Crystal & Space group & System & Functional & Remark & Result & observed \\
\hline
AgHgSCl & P2/m, #10 & - & r²SCAN+rVV10 & - & volume 24 Å³/atom & - \\
cubic perovskite RbMgF3 & Pm-3m & - & HSE & - & net magnetic moment 0.0 μB/atom & - \\
FeAl$_{3}$O$_{6}$ & R-3, #148 & - & r²SCAN+U & - & density 4.32 g/cm³; energy above competing phases 28 meV/atom & - \\
Ba$_{3}$Bi$_{2}$TeO$_{9}$ & P-3m1, #164 & - & HSE & - & theoretical least direct gap 3.33 eV; density 7.35 g/cm³; energy above competing phases 31 meV/atom & - \\
Cs$_{4}$PtAu$_{2}$ & I-42d, #122 & - & r²SCAN & - & theoretical band gap 1.5 eV & - \\
W$_{7}$Os$_{3}$B$_{2}$C$_{6}$ & P-6m2, #187 & spin polarization neglected & r²SCAN & - & volume 11 Å³/atom & - \\
ZrRhBi & F-43m & gap: HSE06, wavelength: 589, thickness: 500 & PBE with spin-orbit coupling, by independent particles and with the shift to HSE06's gap, where absorption reaches 1 per μm & by direct transitions alone, 0.51 eV above the indirect gap & photon energy at which absorption reaches 1 per μm with spin-orbit coupling 1.79 eV & - \\
monticellite (calcium magnesium orthosilicate) & - & - & an optimally tuned hybrid & - & theoretical band gap 8.4 eV & - \\
RbSbSe & Pnma & - & optB86b-vdW & - & formation energy -0.7 eV/atom & - \\
Tl$_{3}$NbTe$_{4}$ & P6$_{3}$, #173 & - & HSE & - & theoretical least direct gap 2.01 eV & - \\
Pb$_{3}$Ta$_{4}$O$_{13}$ & R3m, #160 & - & GGA-PBE & - & net magnetic moment 0.0 μB/atom & - \\
bismuth pentafluoride (BiF$_{5}$) & I4/m, #87 & - & r²SCAN+D4 & - & volume 14 Å³/atom & volume 15.26 Å³/atom (diffraction) \\
MnSiB & Pnma, #62 & - & r²SCAN & - & density 5.47 g/cm³; energy above competing phases 136 meV/atom; cohesive energy 4.87 eV/atom; states at Fermi level 0.05 per eV per atom & - \\
Fe$_{3}$Ge$_{2}$B & P6/mmm, #191 & - & r²SCAN & - & net magnetic moment 0.0 μB/atom & - \\
CsAg$_{2}$F$_{7}$ & C2/c, #15 & - & r²SCAN & - & theoretical least direct gap 1.85 eV & - \\
Na$_{2}$Mn(CO$_{3}$)$_{2}$ & R-3m, #166 & - & r²SCAN+U & - & largest atomic moment 4.25 μB; magnetisation 0.00 T; lead of parallel spins over the best other order -12 meV per magnetic atom & - \\